DFT results

PBE predicts that monoclinic ordered Sc$_{0.4}$In$_{0.4}$Al$_{0.1}$Ga$_{0.1}$N in Pm has a calculated energy gap of 1.74 eV.
GLLB-SC predicts that 6H-ZnS in P6$_3$mc (+1.6% biaxial strain in the (0001) plane) has a calculated E$_g$ (direct) of 3.559 eV. Measurements on unstrained ZnS (6H, P63mc) find a band gap of 3.84 eV.
LAK gives Mg3CdZn2O6 in Cm (remark: doubtful: it includes the strain energy of another functional's geometry) an E$_f$ of -2.28 eV per atom.
SevenNet-0 (machine-learned potential) predicts that rhombohedral CdSnS$_3$ in R32 (+3% shear strain between [0001] and [11-20]) has a strain energy of 0.818 meV per atom and a shearing stress (τ) of 0.393 GPa.
PBEsol predicts that Ir2PtCuAl8 in C222 has a lattice parameter a of 5.233 Å, a b-axis length of 8.451 Å, a lattice parameter c of 8.441 Å, a mass per unit volume of 7.641 g/cc, a mean nearest-neighbour (NN) spacing of 2.580 Å and a distance from platinum to the closest atom in its first coordination shell of 2.590 Å.
GFN1-xTB (tight binding) predicts that orthorhombic ZrS$_2$ in Pca2$_1$ (-1.5% uniaxial strain along [100]) has a mean atomic volume of 20.2 Å3/atom.
PBE gives an isolated sheet of ordered TiS$_{0.5}$Se$_{1.5}$ (+1.5% uniaxial strain in its plane, at right angles to a shortest lattice vector) a workfunction of 5.32 eV.
PBEsol gives rock-salt PbSe in Fm$\bar{3}$m a mean atomic volume of 28.4 Å3/atom. Measurements on it find a volume of 28.71 Å³/atom (diffraction).
r²SCAN+rVV10 gives monoclinic CrF$_2$ in P2$_1$/c (+2.4% biaxial strain in the (100) plane, other dimensions held) a net magnetic moment μ of 1.33 μB per atom.
rev-vdW-DF2 gives orthorhombic CsAg$_2$Cl$_3$ in Cmcm a mean atomic volume of 30.1 Å3/atom.
optB88-vdW gives trigonal ordered W$_{0.5}$Mo$_{0.5}$Se$_{0.75}$Te$_{1.25}$ in P3m1 (+2% uniaxial strain along [0001]) a m$_h$* (harmonic average over directions) of 0.748 m0.
PBEsol gives tetragonal MoIrO$_6$ in P4/mmm (at 20 GPa) a total DOS at the Fermi energy of 0.303 states/eV per atom.
PBE gives Zr3Te2S in R32 a lattice parameter a of 6.388 Å, a lattice parameter c of 11.25 Å, a mass per unit volume of 7.031 g/cc, a mean nearest-neighbour (NN) spacing of 2.810 Å, a distance from zirconium to the closest atom in its first coordination shell of 2.789 Å and a largest Zr–ligand distance in the first coordination shell of 2.882 Å.
PBEsol predicts that orthorhombic Zr$_3$Ta$_3$Pb$_4$ in Amm2 has an electronic DOS in a window of about ±0.2 eV centered on the Fermi energy of 0.549 states/eV per atom.
PBEsol gives cubic YAl$_2$ in Fd$\bar{3}$m an electronic DOS in a window of about ±0.2 eV centered on the Fermi energy of 0.598 states/eV per atom.
PBE predicts that trigonal ordered CdS$_{0.75}$Se$_{0.25}$ in P3m1 has an E$_f$ of -0.63 eV per atom.
PET-OMAD-S (machine-learned potential) gives tetragonal ordered CdSe$_{0.8}$Te$_{0.2}$ in I$\bar{4}$m2 a Hill shear modulus of 14.38 GPa, an E$_{VRH}$ of 39.28 GPa, a second-order elastic constant C$_{11}$ of 73.44 GPa, a second-order elastic constant C$_{12}$ of 30.96 GPa, a second-order elastic constant C$_{13}$ of 43.22 GPa and a second-order elastic constant C$_{33}$ of 58.72 GPa.
PBE predicts that SnP in I4mm has an electronic DOS in a window of about ±0.2 eV centered on the Fermi energy of 0.260 states/eV per atom and an average Fermi velocity of 13.07 10⁵ m/s.
PBE predicts that monoclinic PtPd$_2$NiSi$_4$ in Pm (+2.25% uniaxial strain along [010]) has an electronic DOS in a window of about ±0.2 eV centered on the Fermi energy of 0.283 states/eV per atom, a strain energy of 2.107 meV per atom and a uniaxial stress (tension positive) of 2.378 GPa.
PBEsol predicts that hexagonal TiSe in P6$_3$/mmc (-2.4% biaxial strain in the (0001) plane) has an out-of-plane strain ε$_⊥$ for the (0001) orientation of 1.705 %.
PBEsol0 gives tetragonal ordered CaZr$_{0.5}$Ti$_{0.5}$O$_3$ in I4/m a calculated E$_g$ (direct) of 5.139 eV.
PBE predicts that trigonal In$_2$BAs$_3$ in P3m1 has an electronic DOS in a window of about ±0.2 eV centered on the Fermi energy of 0.068 states/eV per atom.
PET-OMat-S (machine-learned potential) predicts that TiSiC2 in R3m has an E$_f$ of -0.07 eV per atom.
GFN1-xTB (tight binding) predicts that Ga3AlAs4 in P-4m2 (-1% biaxial strain in the (001) plane) has a wavenumber of the lowest-lying optical phonon at the Brillouin zone centre (negative if imaginary) of 52.96 cm⁻¹.